First-principles data

compound; space group; system; experimental value; method; calculated band gap [eV]
trigonal HfZrPtS6; P3m1; +0.75% biaxial strain in the (0001) plane; -; HSE06+D3(BJ); 0.99
2H-silicon carbide; P63mc; +4.5% shear strain between [11-20] and [1-100]; unstrained SiC (2H, P63mc): band gap = 3.2 eV; DFT-PBEsol; 1.92
calcium titanate-type magnesium aluminum oxide; -; +2.25% uniaxial strain along [100]; -; rev-vdW-DF2; 5.17
monoclinic Zr2Co2NiIr; C2/m; -; -; HISS; 0.00
orthorhombic BeMgCd2Te2Se2; Cmm2; -; -; r2SCAN-L; 1.44
CuCd2InSe4; Cm; +2% biaxial strain in the (010) plane; unstrained CuCd2InSe4 (alloy, F-43m): band gap = 1.05 eV; SOGGA11-X; 2.32
CdMg2S2Se; Imm2; -; -; r2SCAN0; 3.92
rhombohedral KAg2SbCl6; R-3; -; -; r2SCAN0; 5.08
monoclinic ordered K1.5Na0.5CuAs; Pm; -; -; DFT-r2SCAN; 1.16
TlCdRhI6; P312; -; -; DFT-PBEsol; 0.95
monoclinic ordered CuScS0.5Te1.5; C2; -; -; DFT-HSE06; 0.43
Mg2ZnO3; Immm; -; -; DFT (LDA); 3.10
tetragonal Ni2CuGa; P4/mmm; +6.75% shear strain between [110] and [001]; -; DFT-r2SCAN; 0.00
tetragonal ordered Mg0.5Zn0.5O; I41/amd; -2.4% uniaxial strain along [001], other dimensions held; Mg0.5Zn0.5O (alloy, P63mc): band gap = 4.5 eV (film); DFT-HSE06; 3.99
tetragonal SrAgSCl; P4/nmm; -; -; MS2; 1.48
tetragonal IrAlCu6; P4/mmm; -; -; DFT-HSE06; 0.00
trigonal GeSi2; P-3m1; -; -; GLLB-SC; 0.94
rhombohedral CaMgSe2; R-3m; -; -; r2SCANh; 3.47
cubic TiPtAl2; Fm-3m; -; -; DFT-r2SCAN; 0.00
Ba2STe; R-3m; -; -; M06-SX; 2.26
trigonal Sn3SeS5; P3m1; +1.5% biaxial strain in the (0001) plane; -; LDA (VWN); 0.84
B1 magnesia; -; -2% uniaxial strain along [001]; unstrained MgO (Fm-3m): band gap = 7.8 eV (direct); DFT-PBEsol; 4.71
rhombohedral CuSiAsO; R3m; -; -; HLE17; 1.63
orthorhombic CaMg2Se3; Immm; -; -; DFT-PBEsol; 2.16
tetragonal BaRhGe3; I4mm; -; -; MS2; 0.00
SrCaAu2Zn2; P-3m1; -; -; DFT-HSE06; 0.00
orthorhombic Li2SiS3; Cmc21; at 2 GPa; -; DFT-HSE06; 4.15
trigonal BaNaMg2In2; P-3m1; on the lattice of BaCaMg2In2; -; DFT-r2SCAN; 0.00
tetragonal vanadium diselenide; P42/mnm; -; -; DFT (LDA); 0.00
In3YSb2Te6; Cm; -; -; N12-SX; 1.09
rhombohedral ordered In0.25Ga0.75P0.75As0.25; R3m; on the lattice of InGa3P3Sb; -; DFT-HSE06; 0.74
orthorhombic TiGeO4; Pmn21; -; -; DFT-HSE06; 3.32